Calculated properties

[WC] Cu2HfP2 (P-3m1): DOS near EF (about ±0.2 eV) = 0.126 states/eV per atom
[rMS-RPBEl] SrCa3Mg6Ga2 (R3m): E_form = -0.18 eV/atom
[r2SCAN+rVV10] Ni2PdSi2 (P4/mbm): E_form = -0.52 eV/atom
[HSE06] B20 PtAl (P213), -0.8% biaxial strain in the (111) plane: mean atomic volume = 14.3 A^3/atom
[PET-OMat-S (machine-learned potential)] LiAg2NbSe2S2 (P2): transverse acoustic velocity vT in polycrystalline form = 1.702 km/s, θD from elastic constants = 182.9 K
[LDA (VWN)] rock-salt NbC (Fm-3m): DOS near EF (about ±0.4 eV) = 0.370 states/eV per atom
[LDA] zinc blende beryllium selenide (F-43m): low-frequency dielectric constant = 7.6
[HSE06] InAlP2 (P3m1), -0.75% uniaxial strain along [0001]: computed VBM–CBM gap = 2.24 eV [experiment: Al0.5In0.5P (alloy, F-43m): smallest direct gap = 2.61 eV (film, 6e+17 carriers per cm³, p-type cladding layer in laser structure, photoreflectance)]
[HSE06] MgAl2O4 (Imma) (remark: doubtful: it includes the strain energy of another functional's geometry): energy relative to the Fd-3m phase = 45.83 meV atom⁻¹
[vdW-DF3-opt2] Sc2O3 (Immm): mean atomic volume = 12.5 A^3/atom [experiment: Sc2O3 (Ia-3): volume = 11.89 Å³/atom (296 K, diffraction)]
[PBEsol] Mg3HgO4 (P-43m): E_form = -2.03 eV/atom
[PBEsol] Sc5InN6 (P2/m): electron band mass = 0.25 m_e
[SevenNet-0+D3(BJ) (machine-learned potential)] YScCu2O2Se2 (P4mm): frequency of the lowest Γ-point optical mode (negative values denote imaginary frequencies) = 48.66 1/cm
[MACE-MPA-0 (machine-learned potential)] NaCd2InBr6 (R3): elastic modulus C44 = 6.02 GPa, frequency of the highest optical mode at Γ in the computed cell = 155.2 1/cm, Hill-averaged Poisson ratio = 0.376, longitudinal sound velocity vl (polycrystalline) = 2.616 km/s, transverse acoustic velocity vT in polycrystalline form = 1.167 km/s, θD from elastic constants = 123.1 K
[PBEsol] RuPtO4 (Cmmm): bulk elastic modulus = 267 GPa
[r²SCAN] CsSnGaF6 (P1), -1.2% [001] uniaxial strain (remark: doubtful): frequency of the lowest Γ-point optical mode (negative values denote imaginary frequencies) = 26.96 1/cm
[r²SCAN] Lu2AsTe (R3m): phonon-limited basal-plane resistivity at 300 K = 33.88 μΩ-cm, c-axis resistivity due to electron-phonon scattering at 300 K = 202.4 μΩ-cm, electron-phonon coupling parameter = 0.376, electronic mean free path ℓ at 300 K = 4.983 nm
[r²SCAN] Ta3Al2Si4 (C2): volumetric mass density = 8.698 g/cc, mean NN distance = 2.606 Å, a-axis lattice constant = 4.827 Å, cell parameter along the b axis = 8.387 Å, c lattice constant = 6.689 Å, cell angle beta (conventional cell) = 90.15 deg
[TASK] PbHgS2 (P-3m1): directionally averaged hole effective mass (harmonic mean) = 0.569 m_e
[PBEsol] wurtzite-derived Mg2PN3 (remark: without LO-TO splitting): highest phonon wavenumber at q = 0 (without LO–TO splitting) = 985 1/cm
[SCAN0] Sr2AlBiO6 (I4/m): computed lowest direct bandgap = 3.608 eV
[PBEsol] LiCdPO4 (I-4): electron band mass = 0.55 m_e
[AM05] CsRbCdBe2O4 (Cm) (remark: doubtful: it includes the strain energy of another functional's geometry): E_form = -1.67 eV/atom
[MGGAC] Zr2PdCu (P4/mmm): DOS near EF (about ±0.2 eV) = 1.081 states/eV per atom, mean Fermi velocity ⟨vF⟩ = 3.196 10⁵ m/s